Computed values

According to r²SCAN, BaEu2(PO4)2 [R-3m, No. 166] has a distance to the next valence band of its spin of 0.00 eV.
According to r²SCAN, Ca2B2O5 [P2_1/c, No. 14] has a hole mass (along b) of 1.4 m_e and a hole mass (at 9° from [10−1]) of 12 m_e.
According to r²SCAN, MgHf3Ni8 [R3m] has an absorption of a small sphere in water (400 to 700 nm) of 15 μm²/μm³ and an absorption of a small sphere in water (700 to 1350 nm) of 3.1 μm²/μm³.
At the r²SCAN level, Y2ZrPt2 [P4/mbm, No. 127] shows a shear modulus of 31.9 GPa, a Young's modulus of 87.4 GPa, a Poisson ratio of 0.37, a density of 9.66 g/cm³, a hydrostatic bulk modulus of 110 GPa and a universal anisotropy index of 0.22.
According to r²SCAN+rVV10, BaMgSbF [P4/nmm] has a hole mass (in the ab plane) of 0.41 m_e.
At the r²SCAN level, Ba2Pt4AuSn3 [P-4m2, No. 115] shows a mean Bader basin volume (Ba) of 25.1 Å³, a mean Bader basin volume (Pt) of 26.0 Å³, a mean Bader basin volume (Au) of 23.1 Å³ and a mean Bader basin volume (Sn) of 20.7 Å³.
According to r²SCAN+rVV10, PuICl2 [Cmcm, No. 63] has a magnetisation of 0.54 T.
According to r²SCAN, UOs2Si2 [I4/mmm, No. 139] has a colour CIELAB (L*) of 74, a colour CIELAB (a*) of 2, a colour CIELAB (b*) of 3 and a colour CIELAB (C*) of 3.
At the r²SCAN+rVV10 level, C16H20N6O8Zn [P-1] shows a mean Bader basin volume (Zn) of 9.4 Å³, a mean Bader basin volume (C) of 8.0 Å³, a mean Bader basin volume (O) of 16.7 Å³, a mean Bader basin volume (N) of 12.9 Å³ and a mean Bader basin volume (H) of 3.9 Å³.
At the r²SCAN+rVV10 level, AgZn2InTe4 [I-42m] shows a computed least direct gap with spin-orbit coupling of 0.84 eV.
According to r²SCAN, RuRhPt [I4mm, No. 107] has a permittivity at 633 nm (ε1) of -32 and a permittivity at 633 nm (ε2) of 37.
According to HSE, PbFe2V2O8F2 [C2/m] has a sizes of the largest moments within atomic spheres (Fe) of 4.06 μB.
According to r²SCAN, Ca4RhZn [C2/c, No. 15] (remark: metallic, and in good metals electrons carry most of the heat) has a bulk over shear modulus of 2.33, a longitudinal sound speed of 3.80 km/s, a transverse sound speed of 1.98 km/s, a mean sound speed of 2.22 km/s, a Debye temperature of 215 K and a minimum lattice thermal conductivity of 0.46 W/(m K).
At the r²SCAN level, Ag4Al7 [C2/m, No. 12] shows an absorption of a small sphere in water (400 to 700 nm) of 6.8 μm²/μm³ and an absorption of a small sphere in water (700 to 1350 nm) of 1.9 μm²/μm³.
At the r²SCAN shifted to the HSE06 gap level, ZrNbO4F [P2221] shows a refractive index at 589 nm (along a) of 2.00, a refractive index at 589 nm (along b) of 2.14 and a refractive index at 589 nm (along c) of 2.03.
According to r²SCAN, SrMg4Au5 [P4/mmm, No. 123] has a states at the Fermi level per eV per atom of its element (Sr 4d) of 0.63 and a states at the Fermi level per eV per atom of its element (Au 5d) of 0.051.
At the r²SCAN level, Au5Sb [Cmmm, No. 65] shows a reflectance (450 nm) of 62 %, a reflectance (550 nm) of 72 %, a reflectance (633 nm) of 72 % and a reflectance (650 nm) of 72 %.
According to HSE, V5P6O24Te [P1] has a sizes of the largest moments within atomic spheres (V) of 2.23 μB.
According to r²SCAN+U, MnMoO4 [Cmcm, No. 63] has a net moment of 0.00 μB/atom.
At the r²SCAN level, PtZn4 [Im-3m, No. 229] shows an energy of formation of -0.30 eV/atom.
According to r²SCAN+U, Rb4NaCe3O8 [R-3m] has a spin polarisation of current of 100 %.
According to HSE, Ni2FeSi [P4/mmm, No. 123] has a computed band gap of 0.00 eV.
At the HSE level, ZnIn2S4 [P2/m] shows a computed band gap of 2.57 eV. In the lab, ZnIn2S4 (hexagonal, P63mc) shows a band gap of 2.4 eV (powder, UV-vis diffuse reflectance).
At the r²SCAN level, Cu3Ru4O12 [Im-3, No. 204] shows a site moments (Cu) of -0.33 μB, a site moments (Ru) of 1.13 μB and a site moments (O) of 0.16 μB.